compound  space group  method  a-axis lattice constant [angstrom]  unit-cell parameter b [angstrom]  c [angstrom]  experiment
orthorhombic lanthanum ferrite  Pnma, no. 62  optB88-vdW  5.463  7.729  5.500  a = 5.562, b = 7.852, c = 5.554 Å (powder XRD, on the paper's own axes)